crystal, symmetry, functional, result, measured
KMgAlCl6, P-31c, r2SCAN+rVV10, average electron effective mass 0.55 m_0, -
Tl2SmHoS4, P2/m, r2SCAN+rVV10, average electron effective mass 1.00 m_0, -
SrCaGa, Pnma, r²SCAN, average net Bader charge per Sr atom 1.09 e; average net Bader charge per Ca atom 1.10 e; average net Bader charge per Ga atom -2.18 e, -
Pd6Au5As, Immm, r²SCAN, As 4p PDOS per atom integrated over occupied states 3.3; centroid of the occupied As 4p PDOS (E_F = 0) -5.14 eV, -
NbZn16, Cmcm, r²SCAN, partial DOS of Nb 4d states at E_F per eV and Nb atom 1.00; partial DOS of Zn 3d states at E_F per eV and Zn atom 0.006, -
C10H12BrNO4, P-1, r2SCAN+rVV10, average Bader volume of C 9.3 Å3; average Bader volume of H 6.1 Å3; average Bader volume of O 14.7 Å3; average Bader volume of N 6.8 Å3; average Bader volume of Br 36.1 Å3, -
CeNdH2Br4, P-6m2, r2SCAN+rVV10, atomic volume 24.3 Å3/atom, -
TiNi3Al2, P-3m1, r²SCAN, ratio of absorption cross-section to particle volume for a small sphere suspended in water at wavelengths of 400 to 700 nm 13 μm²/μm³; ratio of absorption cross-section to particle volume for a small sphere suspended in water at wavelengths of 700 to 1350 nm 7.5 μm²/μm³, -
RbNaPaBr6, P-31c, r2SCAN+rVV10 shifted to the HSE06 gap, "photon energy at which the direct absorption coefficient reaches 1 μm⁻¹ 4.78 eV; theoretical energy difference ΔE (absorption onset minus band gap) 1.39 eV; photon energy at which the direct absorption coefficient reaches 10 μm⁻¹ 5.89 eV; linear absorption coefficient (direct transitions, 589 nm) 0.00 per μm; limiting efficiency of a 0.5-micrometre-thick solar cell based on the direct absorption spectrum 0.1 %", -
Ba2H3Br, P-3m1, r²SCAN, band gap pressure coefficient -22.3 meV/GPa; theoretical band gap volume deformation potential 0.70 eV; theoretical rate of change of the minimum vertical gap with the natural logarithm of volume -1.80 eV; bulk modulus B 31.4 GPa, -
Sr3O2I2, C2/m, r2SCAN+rVV10, m_e* (DOS) 0.56 m_0; N_C (300 K) 1e+19 cm^-3; energy separation to the next conduction band 0.86 eV; hole effective mass 7.1 m_0; density-of-states mass m_d* for holes 13 m_0; VB effective density of states at 300 K 1.1e+21 cm^-3, -
K2NaNpO4, P2/m, r2SCAN+U, average net Bader charge per K atom 0.82 e; average net Bader charge per Na atom 0.87 e; average net Bader charge per Np atom 2.58 e; average net Bader charge per O atom -1.27 e, -
TiTaFeIr, F-43m, r²SCAN, atomic volume 14.9 Å3/atom, -
Ag2MnSnTe4, I-42m, r2SCAN+rVV10, B/G ratio 3.61; longitudinal elastic wave velocity (v_l) 3.23 km s⁻¹; shear wave velocity 1.45 km s⁻¹; v_m 1.64 km s⁻¹; Θ_D 153 K; minimum lattice thermal conductivity 0.34 W m⁻¹ K⁻¹, -
Rb2GeVF6, Fm-3m, HSE06, maximum magnitude of the atomic-sphere moment μ(V) 2.28 μ_B, -
Ca3LuSb3, Cc, r2SCAN+rVV10, formation energy -1.24 eV atom⁻¹, -
Al4(P2S6)3, C2, r2SCAN with spin–orbit coupling, VB spin splitting 10 meV; magnitude of the conduction-band spin splitting 3 meV, -
β-KBiP2Se6, -, r2SCAN+rVV10, atomic volume 27.0 Å3/atom, volume 27.13 Å³/atom (diffraction)
SrPt3ZnB, P6/mmm, r²SCAN, C11 255 GPa; C12 107 GPa; C13 84.7 GPa; C33 296 GPa; C44 49.7 GPa, -
Au4GeBi, F-43m, r²SCAN, DOS(E_F) 0.39 per eV per atom, -
K2NiF5, P4/mmm, r2SCAN+U, average Bader volume of K 19.1 Å3; average Bader volume of Ni 6.9 Å3; average Bader volume of F 14.6 Å3, -
Sn2TaNbTe4, P-6m2, r2SCAN+rVV10, Nb 4d PDOS per atom integrated over occupied states 4.5; centroid of the occupied Nb 4d PDOS (E_F = 0) -2.23 eV; Te 5s PDOS per atom integrated over occupied states 1.7; centroid of the occupied Te 5s PDOS (E_F = 0) -11.64 eV; Te 5p PDOS per atom integrated over occupied states 4.2; centroid of the occupied Te 5p PDOS (E_F = 0) -3.27 eV, -
MnAlIrO6, P-31c, r2SCAN+U, ħω_p 1.62 eV; square root of the mean-square Fermi velocity 1.94 ×10⁵ m/s; λ × ρ_0 43.3 ×10⁻¹⁶ Ω m²; min. plasma freq. 1.42 eV; maximum Drude plasma frequency 1.96 eV; figure of merit ρλ along the optimal transport axis 32.0 ×10⁻¹⁶ Ω m², -
BaBiPuO6, P-31c, r²SCAN, atomic volume 18.1 Å3/atom, -